Computed values

| Formula | Space group | System | Functional | Remark | Calculated band gap Eg [eV] | measured |
|---|---|---|---|---|---|---|
| V2NSb | P6_3/mmc | using the V2NAs cell parameters | HISS+SOC | doubtful: it relaxed to a cell whose proportions differ from the given one's by over 8% | 0.00 | - |
| Ga2SeTe2 | R-3m | on the lattice of Sb2SeTe2 | hybrid DFT (HSE06) | - | 0.00 | unstrained Ga2SeTe2 (defect zincblende, vacancies without long-range order, F-43m): band gap 1.27 eV (optical transmission and reflectance) |
| AlPt intermetallic | P4/mmm | - | HISS | - | 0.00 | AlPt (P213): band gap 0 eV (a metal, no gap) |
| Mo2TiSe6 (molybdenum titanium selenide) | C2/m | using the Zr2TiSe6 cell parameters | hybrid DFT (HSE06) | - | 0.00 | - |
| Ga3AlP4 (gallium aluminum phosphide) | R3m | -2.4% strain along [0001], no Poisson relaxation | HSEsol | - | 1.92 | - |
| PbTiF6 (lead titanium fluoride) | Fm-3m | under uniaxial strain of +1.5% in the [001] direction | hybrid DFT (HSE06) | - | 5.50 | - |
| In2Ga2PAs3 | R3m | - | hybrid DFT (HSE06) | - | 0.53 | - |
| Cs5H3F2 | C2/m | - | PBE0-1/3 | - | 5.17 | - |
| TaSe2H | R3m | - | HSE06+D3(BJ) | - | 2.26 | - |
| SrZnSb (strontium zinc antimonide) | P6_3/mmc | - | PBEsol+SOC | - | 0.00 | - |
| K2PbHfTe4 (potassium lead hafnium telluride) | P2/m | at p = 2 GPa | hybrid DFT (HSE06) | - | 0.75 | - |
| La4Pt2CuAg5 intermetallic | Fmm2 | - | HISS | - | 0.00 | - |
| In4NP2As | Pmm2 | - | HSE03 | - | 0.00 | - |
| Ba2CaPb3S6 (barium calcium lead sulfide) | C2/m | - | DFT-LDA | - | 1.58 | - |
| Ba2LaBiO6 (barium lanthanum bismuth oxide) | R-3 | - | DFT (PBEsol) | - | 2.27 | Ba2LaBiO6 (C2/m): band gap 1.6 eV (optical absorption) |
| MgLuAu2Zn2 | P-3m1 | - | DFT (r2SCAN) | - | 0.00 | - |